Calculated properties

PdNi2Ge4 (R-3m, rhombohedral) was studied in AM05, where its density of states within about 0.2 eV of the Fermi level equals 0.346 states/eV per atom.

barium fluoride (P6_3/mmc, hexagonal) was studied in BLYP, where its energy of formation equals -3.9 eV/atom. When BaF2 (Fm-3m) is measured, the formation enthalpy is -286.9 kcal/mol (single crystal, 298 K).

Within PET-MAD-S 1.6 (machine-learned potential), ordered InTe0.5S0.5 (R3m, rhombohedral) is found to have a shear modulus (Hill average) of 19.51 GPa, a Young's modulus (Hill average) of 50.85 GPa, an elastic constant C11 of 70.07 GPa, an elastic constant C12 of 34.39 GPa, an elastic constant C13 of 27.33 GPa and an elastic constant C33 of 69.84 GPa.

Within HSE06 hybrid DFT, molybdenum trisulfide (Imma, orthorhombic) (-2% biaxial strain in the (001) plane) (remark: without LO-TO splitting) is found to have a top optical phonon of 477 cm-1.

Within PBEsol0, In2GaN3 (P-3m1, trigonal) (+1.5% uniaxial strain along [0001], other dimensions held) is found to have a theoretical band gap of 2.0 eV.

TiAl3Co4 (Im-3m) was studied in r2SCAN meta-GGA, where its density equals 6.500 g/cm³, its mean distance to the nearest neighbour equals 2.473 Å, its lattice constant a equals 5.711 Å, its mean distance from Ti to its 8 nearest neighbours equals 2.473 Å and its mean distance from Al to its 8 nearest neighbours equals 2.473 Å.

TlO3Cl (R3m, rhombohedral) was studied in WC, where its volume equals 16 Å³/atom.

HfRuVSi2 (I-4m2, tetragonal) was studied in HSE06 hybrid DFT, where its density of states within about 0.2 eV of the Fermi level equals 0.246 states/eV per atom, its spin polarisation near the Fermi level equals 42.05 % and its largest spin moment on one atom equals 1.503 μB.

Within PET-MAD-S 1.6 (machine-learned potential), AuAlS2 (R-3m) is found to have a shear modulus (Hill average) of 30.66 GPa, a Young's modulus (Hill average) of 81.91 GPa, an elastic constant C11 of 117.4 GPa, an elastic constant C12 of 35.27 GPa, an elastic constant C13 of 48.45 GPa and an elastic constant C33 of 333.3 GPa.

Rh2Ni3 (Immm, orthorhombic) was studied in optB88-vdW, where its density of states within about 0.2 eV of the Fermi level equals 1.966 states/eV per atom, its spin polarisation near the Fermi level equals -6.61 % and its largest spin moment on one atom equals 0.495 μB.

lithium peroxide (P-62m, hexagonal) was studied in DFT-LDA, where its volume equals 8 Å³/atom. When LiO (P63/mmc) is measured, the volume is 8.37 Å³/atom (diffraction).

YPtAl (P-62m, hexagonal) was studied in HSE06 hybrid DFT, where its bulk modulus equals 116 GPa.

Within r2SCAN meta-GGA, ordered Ba0.5Sr0.5IrGe3 (Amm2, orthorhombic) is found to have a mean distance from Sr to its 17 nearest neighbours of 3.420 Å.

Within MACE-MPA-0 (machine-learned potential), KBa2SbO (P4/mmm, tetragonal) is found to have a shear modulus (Hill average) of 24.27 GPa, a Young's modulus (Hill average) of 61.23 GPa, an elastic constant C11 of 77.82 GPa, an elastic constant C12 of 30.50 GPa, an elastic constant C13 of 22.72 GPa and an elastic constant C33 of 78.12 GPa.

Within HSE06 hybrid DFT, ordered GaP0.75As0.25 (P3m1, trigonal) (-0.5% biaxial strain in the (11-20) plane) is found to have a theoretical smallest direct gap of 1.783 eV.

Within DFT (PBEsol), TiZnIn2 (P4/mmm, tetragonal) is found to have a lowest optical phonon at the zone centre (negative if imaginary) of 98.73 cm⁻¹, a resistivity from phonons at 300 K (in the basal plane) of 10.14 μΩ cm, a resistivity from phonons at 300 K (along c) of 9.403 μΩ cm, an electron-phonon coupling constant λ of 0.161 and an electrons' mean free path at 300 K of 17.32 nm.

B-type Sc2O3 (C2/m) was studied in WC, where its theoretical smallest direct gap equals 3.777 eV. As measured, Sc2O3 (Ia-3) has a band gap of 5.9 eV (single crystal).

Within RPA@r2SCAN, As3P (P-3m1, trigonal) is found to have an energy of formation of 0.0 eV/atom.

RhNiCu (P3m1, trigonal) was studied in r2SCAN meta-GGA, where its lowest optical phonon at the zone centre (negative if imaginary) equals 107.5 cm⁻¹.

TiNb2Ru3 (P4/mmm, tetragonal) was studied in r2SCAN+SOC, where its energy of formation equals -0.4 eV/atom.

ordered AgTe0.5S0.5 (Cmc2_1, orthorhombic) was studied in mBEEF, where its energy of formation equals -0.1 eV/atom.

Within DFT (PBEsol), Hf4CuGa (I422, tetragonal) (on the lattice of Ta4CuGa) is found to have a density of states within about 0.2 eV of the Fermi level of 1.031 states/eV per atom.

AgCuHgSnTe4 (I-4, tetragonal) was studied in DFT-LDA, where its energy of formation equals -0.1 eV/atom.

Within HISS, In2Al2NP3 (Amm2) (-1.5% biaxial strain in the (001) plane) is found to have a theoretical band gap of 0.4 eV.